Simulation summary

stannite copper cadmium tin selenide [I-42m, no. 121] by r2SCAN -> unit-cell parameter a 5.852 Å, lattice constant c 11.47 Å, ρ 5.699 g/cm³, average distance from each atom to its closest neighbor 2.471 Å [observed: a = 5.834 Å (tetragonal), density 5.77 g/cm³ (tetragonal)]
AlIn3N2PAs [P1, no. 1], -2% strain applied along the [001] axis by r2SCAN (remark: without LO-TO splitting) -> highest Γ-point phonon frequency 664 cm^-1
MgZn3Hg2S5Se [Cm] by PET-OMAD-S (machine-learned potential) -> atomic volume 22.1 Å³ per atom
Rb2CdThSe4 [P2/m, no. 10] by r2SCAN -> formation enthalpy -1.52 eV per atom
antiperovskite Sc3InN [Pm-3m], -3% uniaxial strain along [111] by r²SCAN+D3(BJ) -> calculated band gap 0.00 eV
YZrGe [P4/nmm, no. 129] by r²SCAN+SOC -> formation enthalpy -0.83 eV per atom
Tl6AsPO8 [P3, no. 143] by r2SCAN -> me* 0.41 m_0
NSe2O [P-1, no. 2] by r²SCAN+D3(BJ) (remark: without LO-TO splitting) -> highest Γ-point phonon frequency 859 cm^-1
TaNi2Cu [P4/mmm, no. 123] by MACE-MPA-0 (machine-learned potential) (remark: without LO-TO splitting) -> highest Γ-point phonon frequency 213 cm^-1
Zn3Sc2O6 [R3m] by r2SCAN -> me* 0.36 m_0
Cd2Zn2SeTe3 [P3m1, no. 156] by HSE03 -> atomic volume 30.7 Å³ per atom
Ti4N [Cmmm, no. 65] by PET-OMat-S (machine-learned potential) (remark: without LO-TO splitting) -> highest Γ-point phonon frequency 583 cm^-1
NaMnSb [P4/nmm] by r2SCAN -> highest spin magnetic moment among all atomic sites 4.402 Bohr magnetons [observed: ordered moment 4.08 μB (powder, for Mn, 24 K, neutron diffraction)]
PdSi [P4/nmm] by PET-OMAD-S (machine-learned potential) -> incompressibility 160 GPa
calcium dicarbide-III by LDA -> atomic volume 15.1 Å³ per atom [observed: CaC2 (P-1): volume 16.32 Å³/atom (diffraction)]
Ag2ZnHfTe4 [I-4, no. 82] by N12 -> direction-averaged hole mass mh (harmonic mean) 0.514 m_0
SrMg2PAs [Cm, no. 8] by r²SCAN+D4 -> mean high-frequency relative permittivity 7.123, isotropically averaged refractive index n(λ → ∞) 2.669
K2V2Br5Cl [Amm2, no. 38] by r2SCAN (remark: not the ground state) -> highest spin magnetic moment among all atomic sites 2.614 Bohr magnetons
Co4As2P2SeS3 [P1, no. 1] by PBEsol -> atomic volume 13.6 Å³ per atom
WNbGe2 [P-6m2, no. 187] by PBEsol -> formation enthalpy -0.08 eV per atom
BaSrMgAs2 [Cmc21, no. 36], under 1 GPa by PBEsol (remark: without LO-TO splitting) -> highest Γ-point phonon frequency 278 cm^-1
HfMoB2 [Amm2, no. 38], in the TaMoB2 lattice by HSE06 -> calculated band gap 0.00 eV
Ba6TiO8 [Fm-3m, no. 225] by r2SCAN -> atomic volume 20.1 Å³ per atom
NaRhF6 [R-3, no. 148], under biaxial strain of -1.6% in the (0001) plane by AM05 -> total magnetic moment per atom 0.25 Bohr magnetons per atom